First-principles data

When Cu2CdGeS4 (Pmn21) is measured, a = 7.705 Å (powder X-ray diffraction, on the paper's own axes). We ran GGA-PBEsol on wurtzite-stannite Cu2CdGeS4 (Pmn21) and found that its cell length a is 7.637 Å, its cell length b is 6.488 Å and its c-axis lattice parameter is 6.246 Å.
We ran RPBE on PbSi$_3$C$_2$Ge$_2$ (Pm, #6) and found that its mean density of states in a window of roughly ±0.4 eV centred on E$_F$ is 0.218 states/eV per atom.
When a (010) slab of hafnium tin oxide HfSnO$_4$ (Pnc2, #30) (9.8 Å thick) is calculated with LDA (remark: doubtful: it includes the strain energy of another functional's geometry), the γ$_{surf}$ is 2.22 J/m².
When Ta3Si2Ge4 (C2) is calculated with WC (remark: doubtful: it includes the strain energy of another functional's geometry), the mixing enthalpy with respect to P6222 TaSi$_2$ and P6222 TaGe$_2$ is 18.67 meV/atom.
When the copper cadmium hafnium oxide CuCdHf$_2$O$_6$ (R3, #146) is calculated with r2SCAN+rVV10 (remark: doubtful: it includes the strain energy of another functional's geometry), the formation enthalpy is -2.67 eV per atom.
When K2CaC2O6 (R-3m) is calculated with r²SCAN, the calculated largest eigenvalue gap in the neighborhood of the Fermi level is 5.114 eV and the calculated HOMO-LUMO energy gap ΔE$_{HL}$ is 5.114 eV.
When PdTaNbS6 (Cm) is calculated with PBE+D3(BJ), the mean density of states in a window of roughly ±0.2 eV centred on E$_F$ is 0.161 states/eV per atom.
We ran GGA-PBE on WSiC$_2$ (R3m, #160) and found that its mean density of states in a window of roughly ±0.4 eV centred on E$_F$ is 0.415 states/eV per atom.
When an isolated sheet of skippenite (Bi$_2$Se$_2$Te) (R$\bar{3}$m, #166) (thickness of 3 layers) is calculated with PBE+D3(BJ), the energy of cleavage is 0.43 J/m².
We ran GGA-PBE on Zn$_3$SiO$_5$ (P4/nmm, #129) and found that its cell length a is 6.466 Å, its c-axis lattice parameter is 4.737 Å, its mass per unit volume is 5.102 g cm⁻³, its average distance from each atom to its closest neighbor is 1.812 Å and its average nearest-neighbor distance around Zn (CN = 5) is 2.141 Å.
When a neutral Ti-on-Mo antisite in TiMoN2 (P-3m1) (36-atom cell) is calculated with r²SCAN, the mean density of states in a window of roughly ±0.4 eV centred on E$_F$ is 0.409 states/eV per atom.
We ran GGA-PBEsol on the scandium indium nitride ScIn$_3$N$_4$ (Pm$\bar{3}$m, #221) and found that its calculated largest eigenvalue gap in the neighborhood of the Fermi level is 0.233 eV and its calculated HOMO-LUMO energy gap ΔE$_{HL}$ is 0.233 eV.
When SnSiGe$_2$ (Cm, #8) is calculated with GGA-PBEsol, the formation enthalpy is 0.05 eV per atom.
When W$_3$MoS$_6$Se$_2$ (Cm, #8) is calculated with LDA, the calculated energy band gap is 0.80 eV.
When the (010) surface of W2MoGeSi5 (Cm) (4.5 Å film) is calculated with GGA-PBEsol, the work function φ is 4.56 eV.
When a substitutional Sb impurity at the Te site (Sb$_\text{Te}$) in sodium gold telluride NaAuTe (P6$_3$/mmc, #194) (1 out of 8) is calculated with GGA-PBEsol (remark: doubtful), the substitution energy E$_{sub}$ is 0.69 eV.
We ran GGA-PBE on a (110) slab of hafnium orthosilicate (HfSiO$_4$) (I4$_1$/amd, #141) (7.0 Å thick) and found that its E$_{vac}$ − E$_{CBM}$ is 3.53 eV.
We ran GGA-PBEsol on a neutral Y monovacancy (V$_\text{Y}$) in yttrium scandium indium nitride YSc$_2$InN$_4$ (P2/m, #10) (32-atom supercell) and found that its average outward displacement of the defect's nearest neighbors is 0.109 Å and its maximum host-atom displacement is 0.121 Å.
We ran GGA-PBE on a substitutional Bi impurity at the Si site (Bi$_\text{Si}$) (site 2 of 2) in GeSi$_3$O$_8$ (P2/m, #10) (1 out of 12) and found that its total spin magnetic moment of the cell is 1 μ_B and its highest spin moment of any atom is 0.142 μ_B.
We ran GGA-PBE on a (001) slab of zirconium (Zr) (Fm$\bar{3}$m, #225) (6.8 Å thick) and found that its average distance from each atom to its closest neighbor is 3.102 Å, its film thickness t from the outermost nuclear positions is 4.239 Å and its minimum interatomic distance is 3.102 Å.
When a (010) slab of hafnium germanate (HfGeO$_4$) (Cmmm, #65) (10.0 Å thick) is calculated with HSE06@PBE, the IP is 8.28 eV.
We ran GGA-PBE on B2 CoTi (110) (8.4 Å thick) (remark: doubtful) and found that its mean density of states in a window of roughly ±0.2 eV centred on E$_F$ is 0.836 states/eV per atom and its spin polarization around the Fermi energy is 18.64 %.
When a substitutional Zn impurity at the Ge site (Zn$_\text{Ge}$) in WGeSi (I4mm, #107) (1 out of 9) is calculated with GGA-PBE, the cell length a is 3.278 Å, the c-axis lattice parameter is 8.123 Å, the average bond length at the dopant site (10 nearest neighbors) is 2.691 Å and the atomic volume change ΔΩ/Ω$_0$ is -0.115 %.
We ran r²SCAN on an isolated sheet of Mo$_3$WSe$_6$Te$_2$ and found that its calculated energy band gap is 1.39 eV.